Computed values

* TaNb3As2P2 in Cm, -0.8% uniaxial strain along [100]: PBE longest distance from Nb to its first shell of neighbours 2.624 Å, mean transverse strain 0.205 %
* rhombohedral O12 Sb5 Sc1 in R-3m: MACE-MPA-0 (machine-learned potential) volume 14 Å³ per atom
* γ-TiH in P42/mmc, at 10 GPa: LDA lattice constant a 2.810 Å, lattice constant c 4.482 Å, density 4.587 g/cm³, mean distance to the nearest neighbour 1.797 Å, shortest distance from Ti to its first shell of neighbours 1.797 Å, longest distance from Ti to its first shell of neighbours 1.797 Å
* monoclinic As1 Nb2 P1 S6 in Cm, in the unit cell of V2PAsS6: PBE+D3(BJ) mean distance to the nearest neighbour 2.242 Å, mean distance from the Nb site to its 6 nearest neighbours 2.510 Å
* AuMnC2O6 in R-3: LDA density of states within about 0.2 eV of the Fermi level 0.402 states/eV per atom, spin polarisation near the Fermi level 99.98 %, largest spin moment on one atom 3.641 μB
* nantokite (CuCl), uniaxial strain ε = -2% along [001]: PBEsol (remark: without LO-TO splitting) highest zone-center phonon frequency 172 cm⁻¹ [expt.: unstrained CuCl (F-43m): highest zone-centre phonon = 173 cm⁻¹ (single crystal, 80 K, Raman)]
* trigonal S in P3121: HSE06 calculated smallest direct gap 3.329 eV
* Te2SiO6 in P21/c: HSE06@PBE calculated smallest direct gap 5.205 eV